DFT results

formula; symmetry; theory; result; expt.
AuSiNS; C2/c; r2SCAN+rVV10; calculated energy band gap 1.8 eV; -
sillimanite (Al2SiO5); -; SCAN; calculated E_g (direct) 6.12 eV; band gap 9.1 eV (single crystal, XPS valence edge plus core-level electron energy loss onset)